Ag3NbSe3Te in R3m by DFT-PBEsol → B_0 26 GPa
Cu4KRbTe4Tl2 in No. 12 by DFT-r2SCAN → B_0 35 GPa
Hf3NbRu2Zn2 in I4mm by DFT-PBEsol → B_0 167 GPa
AlRhZn2 in No. 119 by PET-OMat-S (machine-learned potential) → B_0 131 GPa
YMgRh2Ge2 in P-3m1 by PET-OMat-S (machine-learned potential) → B_0 108 GPa
D022 Al3Ti by PET-OMAD-S (machine-learned potential) → B_0 100 GPa [observed: bulk modulus 97 GPa (ultrasonic pulse echo)]
In3IrPdTi3 in No. 174 by DFT-PBEsol → B_0 134 GPa
AlO3Sc in No. 148 by DFT-PBEsol → B_0 209 GPa [observed: AlO3Sc (orthorhombic perovskite, Pnma): bulk modulus 232 GPa (298 K)]